Crystal  Space group  Case  measured  Functional  Remark  Highest spin magnetic moment among all atomic sites [Bohr magnetons]
Cs2MgCrH6 (cesium magnesium chromium hydride)  P-3m1  -  -  r2SCAN  -  2.019
monoclinic NiWO4  -  -  ordered moment 2.25 μB (single crystal, for Ni, single-crystal neutron diffraction)  optB88-vdW  not the ground state  1.555
La2NiGaO6 (lanthanum nickel gallium oxide)  C2/m  -  -  PBEsol  -  0.757
Li2MnBr5 (lithium manganese bromide)  Cm  -  -  MGGAC  -  3.944
AlOCl  -  neutral aluminum vacancy in a sheet, 24 atoms per supercell  -  HLE17  -  0.865
Na4FeO3 (sodium iron oxide)  Cc  neutral sodium vacancy (site 4 of 4), 32 atoms per supercell  -  DD-RSH-CAM  -  3.718
Mg16O4AsS11  Cm  -  -  AM05  -  0.327
MgNiO2 (magnesium nickel oxide)  Pmmm  -  -  r2SCAN  -  1.578
CsVSe2 (cesium vanadium selenide)  C2/c  (001) face, 10.6 Å thick film  -  HSE06  -  2.150
TiVO4 (titanium vanadium oxide)  Pmma  (100) face, 7.6 Å thick film  -  r²SCAN+D3(BJ)-ATM  doubtful: the result may have an error that comes from the set-up or the analysis  1.231
intermetallic MgNd2Ni2 (100) surface  P4/mbm  3.7 Å thick film  -  r2SCAN  doubtful: the result may have an error that comes from the set-up or the analysis  3.399
ReCr2O6 (rhenium chromium oxide)  P42/mnm  (100) face, 6.7 Å thick film  -  HSE06  -  2.582
CaV2O6 (calcium vanadium oxide)  C2/m  rhenium dopant on a vanadium site, 25% Re doping  -  r2SCAN  doubtful  0.483
intermetallic Mn2CoAl  F-43m  -  -  vdW-DF  doubtful: the moment doesn't fit the electron count, so bands are partly filled on this k-mesh  3.220
Rb2LiCrBr6 (rubidium lithium chromium bromide)  P-3m1  -  -  vdW-DF-cx  -  2.911
Sr3Ca3As4P2  P-62m  silicon dopant on a phosphorus site, 1 out of 6  -  DSH  -  0.130